HSE06 gives Pd4CuAl3 (space group P4/mmm) a theoretical bandgap energy of 0.00 eV. LDA predicts that ordered PbSi1.5Ge2.5 (space group R3m) has an average DOS within approximately ±0.2 eV of the Fermi level of 0.095 states/eV per atom. SevenNet-0 (machine-learned potential) gives InHfF5 (space group Imm2) (remark: doubtful; without LO-TO splitting) a maximum zone-center phonon frequency (no LO-TO splitting) of 575 cm-1. PBEsol predicts that Sr2CuNi2 (space group Immm) has a bulk modulus of 54 GPa. PBE0 gives B5P2As2Sb (space group R3m) a theoretical smallest valence-to-conduction band gap at the same k-point of 3.201 eV. PBEsol predicts that Rb2SnBrI3 (space group Immm) (remark: doubtful: two programs disagree under PBEsol) has an average ε∞ of 6.041 and a directionally averaged long-wavelength refractive index of 2.458. r²SCAN+rVV10 predicts that Cd2Si2AsSb3 (space group C2) has a me* of 0.06 m_0. r²SCAN predicts that 1T-PdSe2 (strained +1.5% in shear between [0001] and [1-100]) (remark: without LO-TO splitting) has a maximum zone-center phonon frequency (no LO-TO splitting) of 231 cm-1. Measurements on unstrained PdSe2 (orthorhombic puckered pentagonal layered, Pbca) find a highest zone-centre phonon of 271.5 cm⁻¹ (300 K, Raman). rev-vdW-DF2 gives NiAuSn (space group I4/mmm) (-0.75% uniaxial strain along [100]) an average DOS within approximately ±0.2 eV of the Fermi level of 0.660 states/eV per atom. LDA gives V2CAl (space group R-3m) an E_f of -0.49 eV per atom. When V2CAl (P63/mmc) is measured, the formation enthalpy is -188.3 kJ/mol (298 K, from measured equilibrium temperature). r²SCAN gives SnHfO3 (space group R3m) (starting from the R3m structure) an average ε∞ of 5.209, a directionally averaged long-wavelength refractive index of 2.282 and an optical anisotropy Δn (ne − no) of -0.089. r²SCAN predicts that Ta4CuAg2 (space group Cmmm) has a theoretical bandgap energy of 0.00 eV. PBEsol gives Rb5NaO2Te (space group P4/mmm) (remark: doubtful) a reciprocal of the direction-averaged inverse hole effective mass of 2.245 m_0. r²SCAN predicts that Ta3Mn3Ir3Al2Tl (space group Imm2) (-0.75% (001) biaxial strain) has a maximum distance from Al to its first-shell neighbors of 2.639 angstrom and an εzz (z normal to the (001) plane) of 0.704 %. PET-MAD-S 1.6 (machine-learned potential) predicts that GaAlB2N4 (space group R3m) (+2% biaxial strain in the (0001) plane, other dimensions held) has a strain energy per atom of 12.26 meV atom⁻¹ and an average in-plane stress (σxx + σyy)/2 (tensile > 0) of 11.22 GPa. PET-OMat-S (machine-learned potential) gives BeCdHgTe3 (space group P3m1) a second-order elastic constant C44 of 15.38 GPa, a νH of 0.322, a longitudinal wave velocity of the polycrystalline aggregate of 3.115 km/s, a polycrystalline shear wave velocity of 1.597 km/s and an elastic Debye temperature θD of 168.0 K.